DFT results

Compound	Space group	expt.	Functional	Compression modulus [GPa]
orthorhombic Tm3Cu4Si4	Immm	-	r2SCAN	121
tetragonal Ta2RuAu	I4/mmm	-	r2SCAN	244
tetragonal VMo5Si2	P-4m2	-	r2SCAN	257
tetragonal LaMnPdGe2	I-4m2	-	r2SCAN	100
rhombohedral La4YMg2	R-3m	-	r2SCAN	33
Ca3SeS2	P-3m1	-	r2SCAN	58
EuIrGe3	I4mm	bulk modulus 101.4 GPa (powder, synchrotron XRD in neon)	r2SCAN	102
orthorhombic KGa	Pnma	-	r2SCAN	16
monoclinic CaLaCrTiO6	Pc	-	r²SCAN+U	191
orthorhombic Rh7Zn5B3	Pmma	-	r2SCAN	208
rhombohedral BaPdCuSi	R3m	-	r2SCAN	67
tetragonal Ti4BTe2	I4/m	-	r2SCAN	81